GeSe2 [C222], on the lattice of SiSe2; HSE06+D3(BJ) (remark: doubtful); calculated band gap: 0.62 eV; vs observed: unstrained GeSe2 (P21/c): band gap 2.74 eV (at an unstated temperature)
AsS₂ [#4]; rVV10; calculated band gap: 1.13 eV
O₃PbTi [#11]; TASK; calculated band gap: 3.91 eV
BaF₃Fr [#161]; HSE06; calculated band gap: 7.22 eV
AlInMgSe₄ [#82]; BLYP; calculated band gap: 1.51 eV
AuI [#67]; HSE06+D3(BJ); calculated band gap: 1.78 eV
Ag₃Ga₂InO₆ [#12]; HSE06; calculated band gap: 1.85 eV
ordered Cs₂S₀.₅Se₀.₅ [#166]; mBJ; calculated band gap: 4.04 eV
AlGa₂InSb₄ [#82], +1% axial strain in the [110] direction; mTASK; calculated band gap: 1.08 eV
Cl₂Si [#62]; DSH; calculated band gap: 4.35 eV
MgNaO₂Rb [#15], external pressure of 20 GPa; HSE12; calculated band gap: 6.16 eV
IrTaZr₂ [#131]; HSEsol; calculated band gap: 0.00 eV
Cl₄InMoO [#5]; r²SCAN; calculated band gap: 0.40 eV
hcp Sc; HSE06; calculated band gap: 0.00 eV; vs observed: band gap 0 eV (a metal, no gap)
NiRh2 [I4/mmm], on the lattice of IrRh2; HSE06; calculated band gap: 0.00 eV
CsLaIn2I6 [R3], +1.6% biaxial strain in the (0001) plane, other dimensions held; LDA; calculated band gap: 2.02 eV
CrSe₂Ti [#162]; PBEsol (remark: doubtful); calculated band gap: 0.00 eV
B₄TiV [#191], superlattice with 2/2 periodicity; r²SCAN; calculated band gap: 0.00 eV
Al₃As₂P [#186]; M11-L; calculated band gap: 2.31 eV
ordered NbS₁.₂₅Se₀.₇₅ [#8]; HISS+SOC; calculated band gap: 0.00 eV
AsZn [#61], external pressure of 16 GPa; HSE06; calculated band gap: 0.75 eV; vs observed: AsZn (Pbca) at ambient pressure: band gap 0.9 eV (diffuse reflectance)
Lu3InN [Pm-3m], on the lattice of Sc3InN; PBEsol; calculated band gap: 0.00 eV
Sb₂Se₂Te [#166], -3% axial strain in the [112̄0] direction; vdW-DF3-opt1 (remark: doubtful: the gap is so narrow that the bands may be crossed or inverted); calculated band gap: 0.08 eV
Ba2In2O5 [Ima2], -1.2% uniaxial strain along [100]; HSE06; calculated band gap: 2.24 eV; vs observed: Ba2In2O5 (Ima2): optical gap 2.94 eV (at an unstated temperature, by diffuse reflectance spectroscopy, on a polycrystal)